1. Ca3BN3 (space group P4/mmm): HSE lattice contribution to the thermal conductivity at 300 K, maximum over all directions (Boltzmann transport, HSE06) 11.88 W/mK
2. Ti3Si (space group No. 86), (310) surface: GGA-PBEsol γ_surf 2.26 J/m²
3. SnPd2Ba2 (space group No. 71): r2SCAN+rVV10 bulk modulus B 53 GPa
4. Au3Pb (space group Pm-3m): r²SCAN density 16.25 g/cm³, energy relative to the most stable decomposition products 129 meV per atom, cohesive energy of the solid 3.17 eV per atom, N(EF) 0.29 per eV per atom
5. Cu2ZnGeTeS3 (space group P1), temperature: 300: r2SCAN+rVV10 c-axis lattice thermal conductivity at 300 K from the Boltzmann transport equation with r2SCAN 7.07 W/mK
6. NbHfNa3Si3O12 (space group No. 9): HSE net magnetic moment μ 0.00 μB per atom
7. TiLuO3F (space group No. 14), spin-unpolarized: r²SCAN calculated VBM–CBM gap 3.61 eV
8. InAc3S6 (space group No. 36): AMSET without the carriers' screening of phonons (r2SCAN's bands fitted to HSE06's, with spin-orbit coupling) relative contribution of polar optical phonons to electron scattering in the pure crystal at 900 K 97 %, ratio of the maximum n-type power factor along the best axis to the worst-axis power factor at the same carrier concentration (AMSET, 900 K) 4.3, peak n-type thermoelectric power factor S²σ at 900 K along the most favorable axis, from AMSET 3.8 μW/(cm K²), n-type electrical conductivity from AMSET at a carrier density of 10¹⁹ cm⁻³ and T = 900 K 2 S/cm, AMSET-calculated mobility at 900 K for an electron concentration of 10¹⁹ cm⁻³ 1 cm²/Vs
9. ordered Hf0.75Zr0.25C (space group No. 221): Meep, on r2SCAN polarization extinction ratio (PER) of the wire grid at 365 nm 22.2 dB, 365 nm transmittance as a wire-grid polarizer 66 %
10. AlAgMg2Po4 (space group No. 121): HSE calculated VBM–CBM gap 1.19 eV
11. β-lutetium borate: HSE net magnetic moment μ 0.00 μB per atom
12. FeLa2LiO6 (space group No. 148): r²SCAN (remark: without scattering by spins) lattice thermal conductivity along the a axis at 300 K from the Boltzmann transport equation with r2SCAN 2.00 W/mK, lattice thermal conductivity along the b axis at 300 K (BTE, r2SCAN) 2.00 W/mK, c-axis lattice thermal conductivity at 300 K from the Boltzmann transport equation with r2SCAN 2.86 W/mK, average LTC at 300 K excluding isotope scattering, from r2SCAN Boltzmann transport calculations 2.31 W/mK, highest principal lattice thermal conductivity (LTC) at 300 K from an r2SCAN phonon BTE calculation 2.86 W/mK
13. GaFe3Zn2O8 (space group No. 166): derived from displacements and Berry phases for the dielectric response (r2SCAN+U) wavenumber of the lowest infrared-active vibration 170 cm⁻¹
14. CuMg14AlO16 (space group Pmmm): r²SCAN phonon mean-free-path at a normalised accumulated thermal conductivity of 0.5 at 300 K (Peierls–Boltzmann equation, r²SCAN) 23.4 nm, average LTC at 300 K excluding isotope scattering, from r2SCAN Boltzmann transport calculations 9.66 W/mK, r2SCAN BTE 4ph share of heat-carrying phonon scattering at T = 300 K 17.5 %
15. Al3Pd2Ce (space group No. 191): r²SCAN mean atomic volume 18.1 Å³ per atom [expt.: volume 18.08 Å³/atom (diffraction)]
16. PbSnO3 (space group R-3): HSE06+D3 highest Γ-point phonon frequency without LO–TO splitting (HSE06) 661 cm⁻¹, strongest IR line intensity normalized to the sum of all IR intensities, calculated with HSE06 39 %, maximum IR mode intensity calculated with HSE06 1577 km/mol per formula unit, HSE06 total integrated infrared absorption intensity per unit volume 49.82 km/mol per Å³, frequency ω of the mode with the highest IR intensity at the HSE06 level 453 cm⁻¹
17. MgSiAsP (space group No. 9), temperature: 300: Boltzmann equation in r2SCAN lattice thermal conductivity (κxx + κyy + κzz)/3 at 300 K (r2SCAN, BTE) 18.91 W/mK, lattice thermal conductivity along the least conductive direction at 300 K (r2SCAN) 17.36 W/mK, maximum-to-minimum directional phonon thermal conductivity ratio at 300 K from the r²SCAN functional 1.24, mean phonon Γ/ω (r2SCAN, 300 K) 0.7 %, off-diagonal fraction κOD/κL at 300 K (BTE, r2SCAN) 0.40 %
18. Rb3MnF7 (space group P4/mbm): HSE calculated VBM–CBM gap 4.38 eV
19. Sn2CdMgP4 (space group No. 82): HSE06+D3 mean atomic volume 24.2 Å³ per atom
20. HgCd3Te4 (space group I-42m): HSE mean atomic volume 35.3 Å³ per atom
21. In4NiSr (space group No. 63): r²SCAN intermediate-to-maximum principal plasma frequency ratio 0.79, planar-surface αs 31 %, daylight transmittance at a film thickness of 200 nm 0.00 %, LSPR quality factor −ε′/ε″ (λ = 555 nm) 0.58, reflectivity R(λ = 555 nm) 65 %, reflectance difference between polarizations at 555 nm 6 points
22. Cr6O11 (space group No. 2): Boltzmann equation in r2SCAN+U (remark: without scattering by electrons or spins) κL,max/κL,min at 300 K from the r²SCAN+U phonon BTE 1.46, lattice thermal conductivity along the least conductive direction at 300 K (BTE, r2SCAN+U) 16.79 W/mK, Tr(κph)/3 at 300 K from the phonon Boltzmann equation at the r2SCAN+U level 20.39 W/mK, κl,avg at T = 300 K and grain size d = 50 nm from r²SCAN+U 8.6 W/mK
23. SnBeAsP (space group No. 9): G0W0 with spin-orbit coupling calculated VBM–CBM gap 1.53 eV
24. Al3CoLu2 (space group No. 194), (21-30) surface: r²SCAN WF 3.63 eV